Computed values

GeSi3O8 (space group C2/m, monoclinic) by DFT-PBEsol → shortest O–X distance (X in the first shell) 1.762 Å, longest O bond length in the first coordination shell 1.900 Å
Ti12In2TlSn (space group P-6m2, hexagonal), uniaxial strain ∥ [0001]: +2.25% by PET-MAD-S 1.6 (machine-learned potential) → volume 18.2 A^3/atom
KH2PO3Te (space group Cm, monoclinic) by DFT-PBEsol → volume 16.3 A^3/atom
MoTaN2 (space group P63/mmc, hexagonal) by DFT (r2SCAN) → mass density 12.17 g cm⁻³, ⟨dNN⟩ 2.183 Å, lattice parameter a 2.875 Å, lattice constant c 11.62 Å, mean bond length between the Ta site and its 6 nearest neighbours 2.254 Å
TiVC2 (space group P4/mmm, tetragonal) by DFT-PBE → mass density 5.317 g cm⁻³, ⟨dNN⟩ 2.119 Å
Ag3Cu3Al2 (space group Pmm2, orthorhombic) by DFT (LDA) → E_f -0.09 eV atom⁻¹
nickeline (NiAs) (space group P63/mmc, hexagonal) by DFT (r2SCAN) (remark: without LO-TO splitting) → highest-frequency Γ mode without LO–TO splitting 283 cm^-1
CsRbMg2Cl6 (space group P-6m2, hexagonal), biaxial ε∥ = -1%, (0001) plane by PBE0@PBE → computed energy gap 7.13 eV
LaFeO3 (space group Pm-3m), at 1.5 GPa by DFT-PBEsol → computed energy gap 0.00 eV
AgWO3 (space group Pm-3m, cubic) by DFT (LDA) → D(E) averaged from about 0.2 eV below to about 0.2 eV above EF 0.215 states/eV per atom
Hf9Mn4As (space group P63/mmc, hexagonal) by DFT-PBE → E_f -0.23 eV atom⁻¹
HfO2 (space group P42/nmc), +2.25% biaxial strain in the (001) plane by DFT (LDA) → volume 10.9 A^3/atom; vs measured: unstrained HfO2 (P21/c): volume = 11.53 Å³/atom (diffraction)
Al4PAs3 (space group Pc, monoclinic) by DFT (LDA) → hole effective mass (harmonic mean over directions) 0.252 mₑ
Os6GeAs (space group R-3m, rhombohedral) by DFT-PBEsol → E_f 0.61 eV atom⁻¹
Y3ScSi6N8O6 (space group Cm, monoclinic), uniaxial strain ∥ [100]: +1% by SevenNet-0 (machine-learned potential) → volume 12.0 A^3/atom
Cs2LiSbBr6 (space group Amm2, orthorhombic), applied [001]–[100] shear of +2.25% by PET-MAD-S 1.6 (machine-learned potential) → total energy per atom referenced to zero strain 0.311 meV per atom, shear stress 0.157 GPa
Ti2Ni2Cu2Al9 (space group P3m1, trigonal) by DFT-PBEsol → volume 15.3 A^3/atom
CrGaS2Cl2 (space group Pmm2, orthorhombic), at the lattice parameters of CrGaS2Br2 by DFT (LDA) → magnetic moment 0.50 μ_B/atom
KSbS2 (space group C2/c, monoclinic) by DFT-PBE → computed energy gap 1.56 eV; vs measured: band gap = 1.67 eV (polycrystal, 300 K, database entry flagged as not calculated)
NbTiCr2N2 (space group P4mm, tetragonal) by RPBE (remark: doubtful: it includes the strain energy of another functional's geometry) → E_f -0.81 eV atom⁻¹
Nb2VPd7Ni2 (space group Pmmn) by DFT-PBE → magnetic moment 0.04 μ_B/atom
CsKMgSe2 (space group P-4m2) by PBEsol+SOC → CBM effective mass 0.29 mₑ
Lu (space group P63/mmc, hexagonal), at p = 4 GPa by DFT-PBEsol → volume change -6.698 %
4H-ZnS, (0001) plane strained biaxially by +1.6%, remaining dimensions unchanged by MACE-MPA-0+D3(BJ) (machine-learned potential) → total energy per atom referenced to zero strain 5.659 meV per atom, direction-averaged in-plane stress σip (positive for tension) 2.787 GPa
Al4SbPAs2 (space group Pm, monoclinic) by DFT-PBE → min. optical phonon freq. at Γ (imag. as negative) 59.68 cm^-1
PbZnSe2 (space group P-6m2, hexagonal) by r2SCAN+rVV10 (remark: doubtful) → CBM effective mass 0.17 mₑ
CuGaO2 (space group R3m, rhombohedral) by SevenNet-0 (machine-learned potential) (remark: without LO-TO splitting) → highest-frequency Γ mode without LO–TO splitting 556 cm^-1; vs measured: CuGaO2 (rhombohedral delafossite, R-3m): highest zone-centre phonon = 729 cm⁻¹ (Raman spectroscopy)
AlB2-type TiB2, applied [0001]–[1-100] shear of +3.38% by SevenNet-0 (machine-learned potential) (remark: without LO-TO splitting) → highest-frequency Γ mode without LO–TO splitting 795 cm^-1
wurtzite ZnO (space group P63mc), +1% uniaxial strain along [0001], other dimensions held by GW (G₀W₀@LDA) → computed energy gap 2.14 eV; vs measured: unstrained ZnO (wurtzite, P63mc): band gap = 3.2 eV
CoPtPdMn (space group Pmmm) by PET-OMat-S (machine-learned potential) (remark: not the ground state; without LO-TO splitting) → highest-frequency Γ mode without LO–TO splitting 227 cm^-1
MoWS4 (space group P-6m2, hexagonal), biaxial ε∥ = -0.8%, (0001) plane by DFT (LDA) → computed energy gap 0.86 eV; vs measured: unstrained MoWS4 (alloy, P63/mmc): band gap = 1.4 eV (photoluminescence at ambient conditions)
PdPtNi6 (space group Pmm2, orthorhombic) by EAM (force field) (remark: without LO-TO splitting) → highest-frequency Γ mode without LO–TO splitting 285 cm^-1